First-principles data

Task: estimate the PBEsol result for an isolated sheet of Mo3S5Te (under an in-plane biaxial strain of +2%).
Answer: hole mass (harmonic mean over directions) 3.061 m_e, energy relative to the unstrained cell 10.63 meV/atom and mean in-plane stress, positive in tension 2.928 N/m

Task: estimate the PET-OMAD-S (machine-learned potential) result for HfZrO4 in Pc.
Answer: volume 11.5 Å³/atom

Measurements on Mg0.25Zn0.75O (alloy, wurtzite, P63mc) find a band gap of 3.8 eV (film, 300 K, optical absorption).
Q: What does PBE give for MgZn3O4 in I-42m (+1.5% biaxial strain in the (100) plane)?
A: The theoretical band gap is 1.22 eV.

Q: What does PBE give for InAlAsSb in Pmm2 (biaxially strained by +1.5% in the (100) plane)?
A: The energy relative to the unstrained cell is 2.984 meV/atom and the mean in-plane stress, positive in tension is 1.301 GPa.

Task: estimate the r2SCAN result for InGa3N4 in P3m1.
Answer: volume 12.4 Å³/atom

Q: What does PET-OMat-S (machine-learned potential) give for HfTi2N3 in C2/m?
A: The lowest optical phonon at the zone centre (negative if imaginary) is 116.1 cm⁻¹.

Q: What does PBE give for CeRu2Si2 in I4/mmm (-0.5% biaxial strain in the (001) plane) (remark: doubtful)?
A: The density of states within about 0.2 eV of the Fermi level is 1.059 states/eV per atom.

Q: What does r2SCAN give for an isolated sheet of NaNbCl6 (remark: doubtful)?
A: The hole mass (harmonic mean over directions) is 3.907 m_e.

Q: What does GFN1-xTB (tight binding) give for SnSi5 in P3m1?
A: The volume is 23.4 Å³/atom.

Q: What does PBE give for an isolated sheet of ZrSnTe4?
A: The density of states within about 0.2 eV of the Fermi level is 0.345 states/eV per atom.

Task: estimate the PBEsol result for Cu2Cr2PAs in P4mm.
Answer: volume 12.7 Å³/atom

Task: estimate the r2SCAN+D3(BJ) result for NaCl-type NaBr ((111) in-plane biaxial strain of +1.5%, no out-of-plane cell relaxation).
Answer: energy relative to the unstrained cell 1.929 meV/atom and mean in-plane stress, positive in tension 0.790 GPa

Q: What does PBEsol give for TiMg in Pm-3m?
A: The volume is 18.4 Å³/atom.

Q: What does PBE give for AlCu in P6_3/mmc (constrained to the SnCu lattice)?
A: The lowest optical phonon at the zone centre (negative if imaginary) is 75.10 cm⁻¹.

Task: estimate the PBE result for Sn3Ge4C in P3m1 (biaxially strained by -2.25% in the (10-10) plane).
Answer: density of states within about 0.2 eV of the Fermi level 0.131 states/eV per atom, energy relative to the unstrained cell 10.90 meV/atom and mean in-plane stress, positive in tension -3.012 GPa

Q: What does HSEsol give for an isolated sheet of GaS (under an in-plane biaxial strain of +2.4%)?
A: The electron affinity is 4.04 eV.